Computed values

Q: What does PET-OMat-S (machine-learned potential) give for tetragonal Ta2La3N3O4 [#119]?
A: The V/N is 14 Å3/atom.

Q: What does PET-OMat-S+D3(BJ) (machine-learned potential) give for alpha-quartz SiO2 [#154] (ε_biax = +3% in the (0001) plane)?
A: The V/N is 13 Å3/atom.
When unstrained SiO2 (P3121) is measured, the volume is 12.56 Å³/atom (diffraction).

Task: estimate the mBJ result for cubic Cu4NH [#215] (ε_biax = +2.4% in the (001) plane) (remark: doubtful: the gap is so narrow that the bands may be crossed or inverted).
Answer: computed smallest direct gap 0.121 eV

Q: What does PBE give for orthorhombic AuInO [#67] (pressure: 3 GPa)?
A: The DOS within ~0.2 eV of EF is 0.087 states/eV per atom.